Simulation summary

Formula & Symmetry & Case & Method & Remark & Result & experiment \\
\hline
ordered GaTe$_{0.5}$Se$_{0.5}$ & #156 & +1.6% biaxial strain in the (0001) plane & PET-OMat-S+D3(BJ) (machine-learned potential) & - & E$_{strained}$ − E$_{unstrained}$ 4.001 meV per atom; mean biaxial stress (tension positive) 1.445 GPa & - \\
cobalt nickel silicide CoNiSi$_{4}$ & #123 & -1.5% uniaxial strain along [100] & GFN1-xTB (tight binding) & - & cell volume per atom 14.1 Å3/atom & - \\
Hf2TiSnO8 & P2 & - & SevenNet-0 (machine-learned potential) & - & Voigt–Reuss–Hill shear modulus 72.82 GPa; VRH-averaged elastic modulus E 192.6 GPa; Poisson's ratio from the Hill-averaged bulk and shear moduli 0.322; polycrystalline longitudinal elastic wave velocity v$_{l}$ 6.068 km/s; transverse sound velocity v$_{t}$ of the polycrystalline aggregate 3.107 km/s; Debye temperature from elastic wave velocities 453.2 K & - \\
SSe$_{5}$Zn$_{6}$ & #12 & - & PW91 & - & calculated band-gap energy 0.00 eV & - \\
sodium vanadium nitride Na$_{3}$V$_{6}$N$_{11}$ & #100 & +3.6% biaxial strain in the (100) plane & r²SCAN & - & electron effective mass 1.85 mₑ & - \\
α-silicon nitride & - & -2.4% uniaxial strain along [11-20] & GGA-PBE & - & lattice parameter along the a axis 7.803 Å; lattice parameter c 5.688 Å; D$_{calc}$ 3.156 g/cm³; avg. NN distance r$_{NN}$ 1.733 Å; distance from silicon to the closest atom in its first coordination shell 1.726 Å; maximum first-shell Si–neighbour separation r$_{max}$ 1.760 Å & unstrained Si3N4 (α, P31c): a = 7.759, c = 5.613 Å, density 3.18 g/cm³ (x-ray diffraction) \\
Pt2Ni2GeSi3 & Pm & +3.6% uniaxial strain along [001] & GGA-PBE & - & maximum first-shell Ni–neighbour separation r$_{max}$ 2.996 Å; strain averaged over the two transverse directions -1.094 % & - \\
zirconium tantalum carbide ZrTa$_{3}$C$_{4}$ & #12 & +0.5% biaxial strain in the (001) plane & PET-OMat-S (machine-learned potential) & - & E$_{strained}$ − E$_{unstrained}$ 1.117 meV per atom; mean biaxial stress (tension positive) 3.027 GPa & - \\
TaZrSi2 & R-3m & +2% biaxial strain in the (0001) plane, other dimensions held & MACE-MPA-0 (machine-learned potential) & - & E$_{strained}$ − E$_{unstrained}$ 11.57 meV per atom; mean biaxial stress (tension positive) 5.030 GPa & - \\
alpha-Ga2O3 & R-3c & - & LDA & - & heat of formation -2.13 eV/atom & Ga2O3 (C2/m): formation enthalpy -1079.5 kJ/mol \\
Rb-Fe-Bi compound RbFe$_{2}$Bi$_{2}$ & #139 & spins alternating (100) planes & r²SCAN & - & electronic DOS in a window of about ±0.4 eV centered on the Fermi energy 0.589 states/eV per atom; maximum spin magnetic moment on a single atom 2.843 μ_B & - \\
GeHf$_{2}$Nb$_{2}$Si$_{3}$ & #6 & - & WC & - & electronic DOS in a window of about ±0.2 eV centered on the Fermi energy 0.502 states/eV per atom & - \\
cubic perovskite lead metastannate & - & - & GGA-PBE & - & calculated band-gap energy 1.00 eV & PbSnO3 (Fd-3m): band gap 2.8 eV (powder, UV-vis diffuse reflectance) \\
Ba2ZrHfO6 & P4/mmm & - & LDA & - & electron effective mass 0.45 mₑ & - \\
Co-Fe-Mg compound Co$_{2}$FeMg & #225 & - & EAM (force field) & - & cell volume per atom 14.1 Å3/atom & - \\
titanium orthosilicate & #109 & +0.75% biaxial strain in the (100) plane & GGA-PBE & - & calculated band-gap energy 1.56 eV & - \\
zinc blende germanium carbide & #216 & -2.25% biaxial strain in the (110) plane, other dimensions held & GGA-PBEsol & - & hole conductivity effective mass (directional harmonic mean) 0.362 mₑ; E$_{strained}$ − E$_{unstrained}$ 19.43 meV per atom; mean biaxial stress (tension positive) -12.04 GPa & - \\
Ag-Cu-Ni-In compound Ag$_{4}$CuNiIn$_{2}$ & #25 & - & MACE-MPA-0 (machine-learned potential) & - & cell volume per atom 17.2 Å3/atom & - \\
potassium copper niobium nitride KCuNbN$_{2}$ & #115 & +0.8% biaxial strain in the (100) plane & GGA-PBEsol & - & cell volume per atom 16.9 Å3/atom & - \\
CuPt-ordered GaAs$_{0.5}$Sb$_{0.5}$ & #160 & -0.75% biaxial strain in the (0001) plane & r²SCAN & - & calculated band-gap energy 0.00 eV & unstrained GaAs0.5Sb0.5 (alloy, F-43m): band gap 0.81 eV \\
Co-Ni-Cu-Al compound Co$_{3}$Ni$_{2}$Cu$_{3}$Al$_{8}$ & #25 & at 5 GPa & EAM (force field) & - & cell volume per atom 12.8 Å3/atom & - \\
GaVC2 & P63mc & - & revTPSS & - & calculated min. direct gap 0.746 eV & - \\
antimony telluride & - & atomically thin sheet & GGA-PBE & - & electron affinity (EA) 4.38 eV & - \\
ordered Zr$_{0.5}$Ti$_{0.5}$S$_{2}$ & #119 & -1% biaxial strain in the (110) plane & GGA-PBEsol & doubtful & electronic DOS in a window of about ±0.2 eV centered on the Fermi energy 0.107 states/eV per atom & - \\
LaSi & Cmcm & - & r²SCAN & - & electronic DOS in a window of about ±0.2 eV centered on the Fermi energy 0.822 states/eV per atom; average Fermi velocity 3.306 10⁵ m/s & - \\
scandium iron aluminum oxide Sc$_{2}$FeAlO$_{6}$ & #146 & - & GGA-PBEsol & - & electron effective mass 4.28 mₑ & - \\
strontium disilicide & #166 & - & GGA-PBE & doubtful: it includes the strain energy of another functional's geometry & heat of formation -0.32 eV/atom & SrSi2 (I41/amd): formation enthalpy -0.4177 eV/atom (298 K, Knudsen effusion mass spectrometry and weight loss) \\
chromium phosphide Cr$_{3}$P & #82 & - & LDA & doubtful: the average over energy may be far from the value at the Fermi level itself, and can even change the other way & electronic DOS in a window of about ±0.4 eV centered on the Fermi energy 1.022 states/eV per atom & - \\
Ti-Ni-Au-Zn compound TiNi$_{2}$AuZn$_{2}$ & #99 & -2.4% biaxial strain in the (100) plane & optB86b-vdW & - & electronic DOS in a window of about ±0.2 eV centered on the Fermi energy 0.708 states/eV per atom & - \\
Au2CuSn3 & C2/m & +2% uniaxial strain along [010], other dimensions held & GGA-PBEsol & - & avg. NN distance r$_{NN}$ 2.716 Å; distance from copper to the closest atom in its first coordination shell 2.678 Å; maximum first-shell Cu–neighbour separation r$_{max}$ 2.764 Å & - \\
SnGeO4 & Pnc2 & -1.5% biaxial strain in the (001) plane & rigid-ion Morse (force field) & - & cell volume per atom 10.5 Å3/atom & - \\
scandium copper indium oxide ScCu$_{2}$InO$_{4}$ & #164 & +1% biaxial strain in the (0001) plane & MACE-MPA-0 (machine-learned potential) & - & lowest optical phonon frequency at Γ (imaginary shown as negative) 35.51 1/cm & - \\